Simulation summary

compound & space group & system & method & remark & volume [Å³ per atom] & experiment \\
\hline
L11 PdPt & R$\bar{3}$m, #166 & - & PBEsol & - & 14.7 & - \\
Ge$_2$Pt$_3$SiTi$_3$ & I$\bar{4}$m2, #119 & +3% biaxial strain in the (001) plane & PBE & - & 18.1 & - \\
Co$_2$Pd & P$\bar{3}$m1, #164 & - & MACE-MPA-0 (machine-learned potential) & - & 12.7 & - \\
B$_8$LaThW$_2$ & Amm2, #38 & - & r²SCAN & - & 11.5 & - \\
CuSn$_3$ & Pm$\bar{3}$m, #221 & - & PBE & - & 24.4 & - \\
wurtzite zinc monosulfide & - & - & PBEsol & - & 19.2 & volume 19.81 Å³/atom (diffraction) \\
ordered AlP$_{0.5}$Sb$_{0.5}$ & P3m1, #156 & -1% uniaxial strain along [11-20] & r²SCAN & - & 24.6 & - \\
InNi$_2$O$_6$Sb & R3, #146 & - & PBEsol & not the ground state & 11.0 & - \\
vanadium(IV) selenide & P$\bar{3}$m1, #164 & - & PBE+D3(BJ) & - & 18.8 & - \\
O3-NaO$_2$Sc & R$\bar{3}$m, #166 & +3% biaxial strain in the (0001) plane & CHGNet 0.3.0 (machine-learned potential) & - & 12.5 & unstrained NaO2Sc (R-3m): volume 11.77 Å³/atom (diffraction) \\
Al$_2$AsBi$_2$In & Cm, #8 & - & PBE & - & 31.9 & - \\
O$_4$TaTi & I$\bar{4}$m2, #119 & +1% uniaxial strain along [100] & MACE-MPA-0 (machine-learned potential) & - & 12.5 & - \\
Al$_3$Ga$_2$InP$_6$ & Pm, #6 & - & PBEsol & - & 21.1 & - \\
S$_2$SeSn$_4$Te & Pm, #6 & - & rVV10 & - & 29.1 & - \\
K3Mn2Cl7 & I4/mmm & - & LDA & - & 24.3 & - \\
dibismuth tritelluride & R$\bar{3}$m, #166 & +2% biaxial strain in the (0001) plane & PBE+D3(BJ) & - & 34.0 & unstrained Bi2Te3 (R-3m): volume 33.87 Å³/atom (diffraction) \\